In the lab, Si (Fd-3m) shows a volume of 20.02 Å³/atom (diffraction). PBEsol predicts that 4H-elemental silicon has a volume of 20.0 Å³/atom.

PBE gives ZnY2O4 (space group R3m, rhombohedral) a volume of 14.8 Å³/atom.

r²SCAN+D3(BJ) gives HfZr2TiSe8 (space group P2/m) (+1% biaxial strain in the (100) plane) a volume of 24.9 Å³/atom.

PBE gives MoRuN2 (space group P3m1, trigonal) a volume of 10.3 Å³/atom.

MACE-MPA-0 (machine-learned potential) gives ordered Mg0.375Zn0.625S0.5Se0.5 (space group Pm, monoclinic) (uniaxial strain ε = -1.5% along [010]) a volume of 23.0 Å³/atom.

PBEsol gives ScLaMgO4 (space group I4mm, tetragonal) a volume of 12.1 Å³/atom.

r²SCAN+rVV10 gives HfZrS2Se2 (space group P-3m1) (+3% uniaxial strain along [1-100]) a volume of 24.4 Å³/atom.

In experiments on SnMn2W (Fm-3m), the volume is 15.75 Å³/atom (diffraction). LDA predicts that SnMn2W (space group Fm-3m, cubic) has a volume of 13.4 Å³/atom.

In experiments on In2Au (Fm-3m), the volume is 22.91 Å³/atom (diffraction). PBE gives blue gold (In2Au) a volume of 24.9 Å³/atom.

PBEsol predicts that ordered Ge1.5Si1.5N4 (space group Pm, monoclinic) ((010) plane strained biaxially by -0.8%) has a volume of 11.3 Å³/atom.

SevenNet-0 (machine-learned potential) predicts that ordered Al0.5In0.5Sb (space group P-4m2, tetragonal) has a volume of 33.3 Å³/atom.

MEAM (force field) gives FeCoNi2 (space group Pmm2) a volume of 11.3 Å³/atom.

In the lab, PbTiO3 (P4mm) shows a volume of 12.68 Å³/atom (298 K, diffraction). PBEsol+U gives lead(II) titanate (PbTiO3) (space group R3m, rhombohedral) a volume of 12.3 Å³/atom.

MACE-MPA-0 (machine-learned potential) predicts that GaIn2ScO6 (space group R3, rhombohedral) ((0001) plane strained biaxially by -0.75%) has a volume of 12.0 Å³/atom.

MACE-MPA-0 (machine-learned potential) gives KLaTi2O6 (space group P4/mmm) a volume of 12.2 Å³/atom.

r2SCAN gives AlGa2PAs2 (space group I-4m2, tetragonal) a volume of 22.1 Å³/atom.